DFT results

| compound | symmetry | system | functional | remark | result | lab value |
|---|---|---|---|---|---|---|
| PdAuSn8 | C222 | -1.5% biaxial strain in the (100) plane | WC | doubtful | DOS near EF (about ±0.2 eV) 0.420 states/eV per atom | - |
| TaNbCN | P3m1 | using the TaMoCN cell parameters | r2SCAN | - | nearest-neighbor distance averaged over all atoms 2.208 Å; ⟨d⟩ from the Nb site to its 6 NNs 2.224 Å | - |
| TiGeO4 | Cmmm | - | PBEsol | doubtful | static dielectric constant ε0 65.2 | - |
| PbSnTe2 | P4/mmm | uniaxial [001] strain of +1.6% | PBEsol | - | volume 32.8 Å³/atom | - |
| rock-salt CsBr | Fm-3m | -4.5% biaxial strain in the (001) plane, other dimensions held | PBEsol+D3(BJ) | without LO-TO splitting | highest phonon wavenumber at q = 0 (without LO–TO splitting) 120 1/cm | unstrained CsBr (Pm-3m): highest zone-centre phonon = 76.39 cm⁻¹ (measured phonon dispersion) |
| B2 ZrRu | - | under an applied pressure of 3 GPa | PBEsol | - | DOS near EF (about ±0.2 eV) 0.296 states/eV per atom; mean Fermi speed 6.486 10⁵ m/s; direction-averaged ωp 5.062 eV; ⟨ρλ⟩ (orientational average) 15.28 10⁻¹⁶ Ω m² | - |
| delafossite CuInO2 | R-3m | (0001) plane strained biaxially by +2% | PBE | doubtful | strain perpendicular to the (0001) plane -1.207 % | - |
| Hf3NbN4 | P4/mmm | - | MACE-MPA-0 (machine-learned potential) | - | E_f -1.62 eV per atom | - |
| TaB2 | P63/mmc | - | MACE-MPA-0 (machine-learned potential) | - | bulk modulus K 338 GPa | TaB2 (AlB2-type hexagonal, P6/mmm): bulk modulus = 336.3 GPa (powder, equation of state from high-pressure X-ray diffraction) |
| Ti5CN4 | R-3m | ε_biax = -3% in the (11-20) plane, all other strains zero | GFN1-xTB (tight binding) | - | strain energy 30.58 meV per atom; half-trace of the in-plane stress tensor (compression negative) -19.24 GPa | - |
| D03 Fe3Al | - | under an applied pressure of 10 GPa | r2SCAN | - | mean Fermi speed 3.088 10⁵ m/s; maximum local spin moment 2.498 μ_B | Fe3Al (D03, Fm-3m) at ambient pressure: ordered moment = 1.46 μB (for Fe, 298 K, A site, neutron diffraction) |
| A15 V3Si | - | (111) plane strained biaxially by +1% | LDA | - | DOS near EF (about ±0.2 eV) 1.526 states/eV per atom; strain energy 2.348 meV per atom; half-trace of the in-plane stress tensor (compression negative) 3.149 GPa | - |
| PdSe2 | Pa-3 | uniaxial [110] strain of -2.4% | PBEsol | - | volume 19.3 Å³/atom | unstrained PdSe2 (Pbca): volume = 21.20 Å³/atom (diffraction) |
| Cd2TeSe | P-4m2 | ε_biax = -3.6% in the (110) plane, all other strains zero | PBEsol | - | theoretical VBM–CBM gap 0.50 eV | - |
| In3PSb2 | I-4m2 | - | SevenNet-0 (machine-learned potential) | - | Hill shear modulus 12.59 GPa; E_VRH 34.16 GPa; elastic constant C11 54.99 GPa; elastic constant C12 29.38 GPa; elastic constant C13 33.59 GPa; elastic constant C33 55.76 GPa | - |
| BaSb2 | P21/m | (001) plane strained biaxially by +3% | LDA | - | theoretical VBM–CBM gap 0.00 eV | - |